HSE06@PBE predicts that GeSi2N4 in Pm, monoclinic has a calculated Eg of 5.02 eV.
PBEsol gives rock-salt LaTe a N(E) within ~0.2 eV of EF of 0.679 states/eV per atom, a ⟨vF⟩ of 6.550 10⁵ m/s, an isotropic shear modulus μ (Hill approximation) of 23.19 GPa, an aggregate Young's modulus Y (VRH) of 61.90 GPa, an elastic constant C11 of 161.3 GPa and an elastic constant C12 of 12.96 GPa.
PBE predicts that FeNi in P-6m2, hexagonal has a magnetic moment of 1.61 μ_B/atom. When FeNi (alloy, Fm-3m) is measured, the saturation moment per atom is 1.64 μB (magnetic induction).
PBEsol gives CaCdO2 in P4/mmm, tetragonal an atomic volume of 14.3 Å3/atom.
PBEsol gives Ta in Fm-3m a N(E) within ~0.2 eV of EF of 1.203 states/eV per atom, a ⟨vF⟩ of 5.711 10⁵ m/s and a relative energy E_rel (reference: P42/mnm structure) of 253.2 meV/atom.
MS2 predicts that Si8C3Ge5 in Cm, monoclinic ((001) plane strained biaxially by +2.4%) has a calculated Eg of 0.00 eV.
PBEsol gives Au2PbP2 in Cmcm, orthorhombic a N(E) within ~0.2 eV of EF of 0.320 states/eV per atom.
PBE predicts that Pt4GeSi in C2/m, monoclinic has an atomic volume of 16.5 Å3/atom.